DFT results

Ba2PdZn3Ga4 (P-4m2) was studied in DFT (r2SCAN), where its reflectance (450 nm) equals 52 %, its reflectance (550 nm) equals 57 %, its reflectance (633 nm) equals 62 % and its reflectance (650 nm) equals 63 %.
Within r2SCAN+rVV10, C8H14NO7V (P-1) is found to have a mean Bader basin volume (N) of 7.3 Å³, a mean Bader basin volume (H) of 5.9 Å³, a mean Bader basin volume (V) of 7.1 Å³, a mean Bader basin volume (C) of 7.5 Å³ and a mean Bader basin volume (O) of 16.3 Å³.
Fr2HCl (R-3m) was studied in r2SCAN+rVV10, where its volume equals 38.5 Å³ per atom.
Within r2SCAN+U+rVV10, Cu2VBr6 (C2/c) is found to have a states at the Fermi level of 0.15 per eV per atom.
K2PmSmTe4 (P2/m) was studied in r2SCAN+rVV10 (remark: 4f levels left out), where its computed least direct gap equals 1.49 eV, its computed band gap with spin-orbit coupling equals 1.20 eV and its computed least direct gap with spin-orbit coupling equals 1.20 eV.
Within r2SCAN+rVV10, C4H16CoN11O3 (C2/c) is found to have a field gradient Vzz (Co) of 1.68 ×10²¹ V/m², a field gradient's asymmetry (Co) of 0.58, a quadrupole coupling size (Co) of 17.0 MHz and a highest NQR line (Co) of 3.52 MHz.
Within DFT (r2SCAN), GaZn6Mg2 (P-3m1) is found to have an energy of formation of -0.06 eV per atom.
Within r2SCAN+U, NpKCs2F6 (R-3m) is found to have an other spins edge below the valence band top of 5.07 eV and an other spins edge above the conduction band bottom of 0.10 eV.
Within DFT (r2SCAN), Rh5MnS8 (F-43m) is found to have a volume of 17.5 Å³ per atom.
Within DFT (r2SCAN), AmOBr (P4/nmm) is found to have a volume of 21.9 Å³ per atom. As measured, AmOBr (P4/nmm) has a volume of 20.20 Å³/atom (diffraction).
Within DFT (r2SCAN), Sc7Y (Immm) is found to have a field gradient Vzz (Y) of 6.07 ×10²¹ V/m² and a field gradient's asymmetry (Y) of 0.51.
Within DFT (r2SCAN), Al5Pd2La (Immm) is found to have an interband ε2 (0.5 eV) of 38, an interband ε2 (0.75 eV) of 36, an interband ε2 (1 eV) of 24, an interband ε2 (1.25 eV) of 20, an interband ε2 (1.5 eV) of 19 and an interband ε2 (2 eV) of 25.
Within DFT (r2SCAN), Sn7CuTi10 (P-31m) is found to have a states at the Fermi level of 0.67 per eV per atom.
Within DFT (r2SCAN), Ta2ZrC (Cmmm) is found to have a nearest neighbours (Ta–C) of 2.14 Å and a nearest neighbours (Zr–C) of 2.42 Å.
Rb5TlI6 (C2/m) was studied in hybrid DFT (HSE06), where its computed least direct gap equals 4.72 eV, its computed band gap with spin-orbit coupling equals 4.25 eV and its computed least direct gap with spin-orbit coupling equals 4.26 eV.
CsEuFeO3 (Cmcm) was studied in r2SCAN+U, where its mean spins with what they induce (Eu) equals 6.81 μB and its mean spins with what they induce (Fe) equals 4.81 μB.